BaSn3 (P63/mmc): theory against experiment

Formation energy
- measured: -46.5 kcal/mol, or -0.504 eV/atom (formation enthalpy, 298 K)
- measured: -194.6 kJ/mol, or -0.5042 eV/atom (formation enthalpy)
- calculated, r²SCAN: -0.494 eV/atom
- calculated, GGA-PBE: -0.474 eV/atom
- calculated, PET-OMAD-S (machine-learned potential): -0.522 eV/atom
- calculated, LDA: -0.557 eV/atom
- calculated, MACE-MPA-0 (machine-learned potential): -0.467 eV/atom
- calculated, PBE+D3(BJ): -0.5 eV/atom
- calculated, GGA-PBEsol: -0.528 eV/atom
- calculated, r2SCAN+rVV10: -0.541 eV/atom

Volume
- measured: 30.93 Å³/atom (120 K, diffraction)
- calculated, r²SCAN: 32.31 Å³/atom
- calculated, r2SCAN+rVV10: 31.52 Å³/atom
- calculated, the RPA on the volume (on r2SCAN's orbitals): 30.91 Å³/atom
- calculated, PET-OMAD-S (machine-learned potential): 30.64 Å³/atom
- calculated, PBE+D3(BJ): 31.79 Å³/atom
- calculated, LDA: 29.44 Å³/atom
- calculated, MACE-MPA-0 (machine-learned potential): 32.37 Å³/atom
- calculated, GGA-PBEsol: 30.49 Å³/atom
- calculated, GGA-PBE: 32.42 Å³/atom

Band gap
- measured: 0 eV (metallic, no gap)
- calculated, r2SCAN+rVV10: 0.00 eV
- calculated, GGA-PBEsol: 0.00 eV
- calculated, GGA-PBE: 0.00 eV
- calculated, PBE+D3(BJ): 0.00 eV
- calculated, r²SCAN: 0.00 eV
- calculated, LDA (VWN): 0.00 eV
- calculated, LDA: 0.00 eV

Resistivity at 300 K
- measured: 200 μΩ cm (single crystal, 300 K, four-probe)
- calculated, r²SCAN: 41.39 μΩ cm
- calculated, GGA-PBEsol: 31.37 μΩ cm
- calculated, PBEsol with spin–orbit coupling: 35 μΩ cm

Lattice constant a
- measured: 7.242 Å (hexagonal, single crystal, 300 K, single-crystal X-ray diffraction)
- measured: 7.254 Å (hexagonal, single crystal, X-ray diffraction)
- calculated, LDA: 7.141 Å
- calculated, GGA-PBEsol: 7.217 Å
- calculated, r²SCAN: 7.367 Å

Lattice constant c
- measured: 5.5 Å (hexagonal Ni3Sn type, 300 K, X-ray diffraction)
- calculated, GGA-PBEsol: 5.388 Å
- calculated, LDA: 5.333 Å
- calculated, r²SCAN: 5.528 Å